Task: estimate the DFT-HSE06 result for tetragonal Rb2CrF5 [P4/mmm] (under biaxial strain of +3% in the (001) plane).
Answer: calculated E_gap 5.20 eV

Q: What does DFT-PBEsol give for orthorhombic IrPt2Fe [Pmmm] (remark: not the ground state)?
A: The calculated E_gap is 0.00 eV.

Q: What does DFT-PBEsol give for NaLiAu2Pb2Te4 [P2]?
A: The calculated E_gap is 0.52 eV.

Task: estimate the DFT-HSE06 result for trigonal ordered Sc0.5Ga0.5N [P3m1] (uniaxial strain ∥ [1-100]: -3%).
Answer: calculated E_gap 3.43 eV

Q: What does LC-ωPBE+SOC give for Al7P2As2Sb3 [I-4m2]?
A: The calculated E_gap is 5.50 eV.

Task: estimate the DD-RSH-CAM result for InAlS2 [C2/c].
Answer: calculated E_gap 1.23 eV

Q: What does DFT-HSE06 give for CaMg2Sb2 [P-3m1] (+1.5% uniaxial strain along [11-20], other dimensions held)?
A: The calculated E_gap is 1.23 eV.

Task: estimate the DFT-PBEsol result for Zr2CN4 [P-3m1].
Answer: calculated E_gap 2.02 eV

Q: What does DFT-HSE06 give for TaAs [P-62m]?
A: The calculated E_gap is 0.00 eV.

Task: estimate the optB88-vdW result for tetragonal CoSi2 [I4/mcm].
Answer: calculated E_gap 0.00 eV

Task: estimate the GW (G0W0@HSE06) result for CuAu-ordered AlGaN2 [P-4m2] (1 + 1 superlattice).
Answer: calculated E_gap 4.90 eV

Task: estimate the DFT-HSE06 result for Ti3VSi2 [Cmmm].
Answer: calculated E_gap 0.00 eV

Q: What does DFT-HSE06 give for cubic ZrNi4Sn [F-43m] (keeping the ZrNi4Zn lattice)?
A: The calculated E_gap is 0.00 eV.

Q: What does PBEsol0 give for orthorhombic GaCl [Cmcm]?
A: The calculated E_gap is 1.37 eV.

Task: estimate the DFT-PBEsol result for tetragonal TaPd [P4/nmm] (uniaxial strain ∥ [100]: +1.6%).
Answer: calculated E_gap 0.00 eV

Task: estimate the DFT-HSE06 result for anatase TiO2 [I41/amd].
Answer: calculated E_gap 3.61 eV
Experiment gives it a band gap of 3.2 eV (anatase).